With PBEsol, we obtain for SrCaMgAsBi in Cmc21 (remark: without LO-TO splitting) an ω_max(Γ) of 262 cm⁻¹.
Calculations on ReMo2S3Se2Te in Cm with r²SCAN+D3(BJ) yield an average distance from Mo to its 6 nearest neighbors of 2.508 Å and an average distance from Re to its 6 nearest neighbors of 2.462 Å.
Calculations on BeZn2Se2Te in P3m1 with r2SCAN yield a ΔHf of -0.73 eV/atom.
With PBEsol, we obtain for Ba2YAuO6 in Fm-3m a ΔHf of -2.20 eV/atom.
With HSE12s, we obtain for CuAgCdSnSTe3 in P1 a calculated bandgap of 0.78 eV.
With vdW-DF2, we obtain for NbHf3C4 in Pmmm a ΔHf of -0.92 eV/atom.
With rev-vdW-DF2, we obtain for ZrAu2Ga in Fm-3m a mean atomic volume of 18.2 Å3/atom.
Calculations on AgIn5 in P4/mmm with r²SCAN+SOC yield a ΔHf of 0.01 eV/atom.
Calculations on InBiO2 in R-3m with r2SCAN (remark: without LO-TO splitting) yield an ω_max(Γ) of 528 cm⁻¹.
Calculations on Zr2Tl in I4/mmm with PBEsol yield a min. optical phonon freq. at Γ (imag. as negative) of 127.0 cm⁻¹.
Calculations on W3VC4 in Amm2 with HSE06 yield a mean atomic volume of 10.0 Å3/atom.
Calculations on cubic antiperovskite Sr3GeO in Pm-3m with r²SCANh yield a mean atomic volume of 25.6 Å3/atom. Measurements on Sr3GeO (Pnma) find a volume of 25.73 Å³/atom (diffraction).
Calculations on CaGeSi in Imma with PET-OMAD-S (machine-learned potential) yield a mean atomic volume of 19.3 Å3/atom.
Calculations on Ga2S5 in I4/m with PET-MAD-S 1.6+D3(BJ) (machine-learned potential) yield a ΔHf of -0.53 eV/atom.
Calculations on Pt3Ni2 in C2/m (keeping the Rh3Ni2 lattice) with HISS yield a net magnetization of 0.61 μB per atom.
With LAK, we obtain for TaNb3AsP3 in Pmm2 (remark: doubtful: it includes the strain energy of another functional's geometry) a ΔHf of -0.93 eV/atom.
With r2SCAN, we obtain for MgCdHg4Te6 in P3m1 (remark: doubtful: the gap is so narrow that the bands may be crossed or inverted) a calculated min. direct gap of 0.047 eV.
With HSE12, we obtain for MgTi2C in R3m a min. optical phonon freq. at Γ (imag. as negative) of 114.6 cm⁻¹.
Calculations on CaSn4S5 in Immm with r²SCAN+rVV10 yield a mean atomic volume of 24.1 Å3/atom.
Calculations on BAlNP in Pmc21 with LDA (remark: doubtful: it includes the strain energy of another functional's geometry) yield a ΔHf of -0.53 eV/atom.
Calculations on ordered Ba0.5Sr0.5HfO3 in R3 with PBEsol yield an electron effective mass m* of 0.44 m_e.
With r2SCAN, we obtain for CuCd2As2O8 in P-1 a theoretical density of 5.302 g/cm3, a mean nearest-neighbour distance of 1.793 Å, a lattice parameter a of 4.937 Å, a lattice parameter b of 5.744 Å, a length of lattice vector c of 6.993 Å and an avg. NN distance at the Cd site (5 neighbors) of 2.270 Å.
Calculations on CuPF6 in Fm-3m with PBEsol yield a bulk elastic modulus of 45 GPa.
With r²SCAN+D3(BJ), we obtain for TiSn3Se8 in P2/m an avg. NN distance at the Ti site (6 neighbors) of 2.596 Å.